Calculated properties

In2Ge2Te5 (P-3m1)
functional: r2SCAN+rVV10
magnetic moment: 0.0 μB/atom

w-BN (P63mc)
functional: r2SCAN
formation energy per atom: -1.3 eV atom⁻¹
lab value: formation enthalpy -263.2 kJ/mol (powder, 298.15 K, fluorine bomb calorimetry)

Sc2MgGeP4 (Pc, no. 7)
functional: r2SCAN+rVV10
formation energy per atom: -1.0 eV atom⁻¹

LaVP2 (Cmm2)
functional: r2SCAN+rVV10
density: 5.05 g cm⁻³
E_hull (compound itself excluded from the hull): 71 meV per atom
cohesive energy of the solid: 5.37 eV atom⁻¹
electronic DOS g(E_F): 0.16 per eV per atom

Mn3AlAs3 (Cm, no. 8)
functional: r2SCAN+rVV10
density: 4.63 g cm⁻³
E_hull (compound itself excluded from the hull): 81 meV per atom
cohesive energy of the solid: 3.72 eV atom⁻¹

PbS2 (P-3m1), (11-21) surface
functional: r2SCAN+rVV10
surface formation energy: 0.3 J/m^2

AgAsO3 (C2/c, no. 15)
functional: HSE06
calculated smallest direct gap: 2.51 eV
bandgap calculated with spin–orbit coupling (SOC): 2.27 eV

half-Heusler HfPtGe
functional: HSE06
calculated smallest direct gap: 2.02 eV
bandgap calculated with spin–orbit coupling (SOC): 1.39 eV